Compound & Symmetry & System & Functional & Remark & Result & measured \\
\hline
CH$_{7}$N$_{7}$O$_{4}$ & Pc & +1.2% biaxial strain parallel to (001) & r²SCAN+D4 & - & volume per atom 9.1 A^3/atom & unstrained CH7N7O4 (Pc): volume 9.59 Å³/atom (293 K, diffraction) \\
uranium nickel antimonide (UNiSb) & P6$_{3}$/mmc & - & DFT (LDA) & doubtful: this method may have relaxed the cell to another structure than the given one & electronic DOS in a window of about ±0.2 eV centered on the Fermi energy 1.634 states/eV per atom & - \\
Rh$_{2}$ZnCoBi$_{8}$ intermetallic & I4/mmm & - & DFT-PBEsol & without LO-TO splitting & highest-frequency Γ mode without LO–TO splitting 134 cm^-1 & - \\
platinum gold arsenide (PtAuAs$_{2}$) & P-3m1 & - & WC & - & volume per atom 19.1 A^3/atom & - \\
C$_{4}$H$_{5}$N$_{3}$O$_{2}$ & P1 & at 3 gigapascals & DFT (LDA) & - & computed minimum direct band gap 2.011 eV & - \\
Pb$_{2}$Co$_{2}$Ir$_{2}$ZrHf & P-4m2 & - & DFT-r2SCAN & doubtful: it relaxed to a cell whose proportions differ from the given one's by over 8% & computed energy gap 0.00 eV & - \\
KB2AsO6 & R-3 & on the lattice of KB2SbO6 & DFT-HSE06 & - & computed energy gap 4.81 eV & - \\
Mo$_{16}$AgAu intermetallic & C2/m & -0.8% uniaxial deformation along [100] & DFT-PBEsol & - & electronic DOS in a window of about ±0.4 eV centered on the Fermi energy 0.861 states/eV per atom; ΔE vs. the undeformed cell 0.345 meV/atom; uniaxial stress σ (positive in tension) -0.830 GPa & - \\
Ca$_{2}$NiAu$_{3}$Ga$_{4}$ intermetallic & P-4m2 & +2.4% biaxial strain parallel to (100) & DFT (LDA) & - & electronic DOS in a window of about ±0.2 eV centered on the Fermi energy 0.487 states/eV per atom & - \\
HfGeO$_{4}$ & Cmmm & - & DFT-PBEsol & - & computed energy gap 1.50 eV & - \\
antiperovskite SnSr$_{3}$O & Pm-3m & - & PET-OMat-S (machine-learned potential) & - & polycrystalline longitudinal elastic wave velocity v$_{l}$ 4.273 km s⁻¹; transverse wave speed c$_{T}$ in a polycrystalline solid 2.628 km s⁻¹; Debye temperature from elastic constants 284.6 K & - \\
MgBeZn4Se6 & P3m1 & - & DFT-PBEsol & - & volume per atom 22.0 A^3/atom & - \\